First-principles data

cubic Ca1 Te2 (Pa-3, No. 205); r2SCAN+rVV10; computed smallest direct gap 2.08 eV; computed band gap with SOC 1.91 eV
rhombohedral Cd3 Cl8 Pb1 (R-3m, No. 166); DFT-HSE06; computed smallest direct gap 4.83 eV; computed band gap with SOC 4.00 eV; computed minimum vertical band gap in the presence of SOC 4.70 eV
monoclinic Cl4 F2 Ti1 Tl2 (C2/m, No. 12); r2SCAN+rVV10; computed smallest direct gap 2.37 eV; computed band gap with SOC 2.15 eV
orthorhombic Ba2 In2 O5 (Pmm2, No. 25); DFT-HSE06; computed smallest direct gap 2.33 eV; computed band gap with SOC 1.53 eV [lab value: Ba2 In2 O5 (Ima2): optical gap 2.94 eV (at an unstated temperature, by diffuse reflectance spectroscopy, on a polycrystal)]
Y3Ag3ZrSe8 (R-3m); DFT-HSE06; computed smallest direct gap 1.98 eV; computed band gap with SOC 1.80 eV
trigonal Fe1 O6 Te1 Y1 (P-31c, No. 163); DFT-HSE06; computed smallest direct gap 3.92 eV; computed band gap with SOC 3.87 eV
monoclinic Cl4 I1 Rb5 (C2/m, No. 12); r2SCAN+rVV10; computed smallest direct gap 4.43 eV; computed band gap with SOC 4.25 eV
monoclinic C4H8CdCl2N8 (P2_1/c, No. 14); DFT-HSE06; computed smallest direct gap 5.44 eV; computed band gap with SOC 5.26 eV
cubic F6 Na1 Rb2 W1 (Fm-3m, No. 225); DFT-HSE06; computed smallest direct gap 3.40 eV
triclinic Li4 Mn5 O10 (P-1, No. 2); DFT-HSE06; computed smallest direct gap 2.72 eV
rhombohedral B2 O6 Sn1 Ti1 (R-3, No. 148); DFT-r2SCAN; computed smallest direct gap 2.27 eV; computed band gap with SOC 2.18 eV
monoclinic Br6 Ce1 Na3 (C2, No. 5); DFT-HSE06; computed smallest direct gap 4.84 eV
orthorhombic Ga4 In1 Te7 (Pmn2_1, No. 31); DFT-HSE06; computed smallest direct gap 0.57 eV
Rb2TlCd2Br7 (I4/mmm); DFT-HSE06; computed smallest direct gap 3.29 eV; computed band gap with SOC 2.68 eV; computed minimum vertical band gap in the presence of SOC 3.13 eV
MgTi2Si4O12 (P1); DFT-HSE06; computed smallest direct gap 2.62 eV
triclinic Br8 In2 Sn1 U1 (P-1, No. 2); DFT-HSE06; computed smallest direct gap 2.05 eV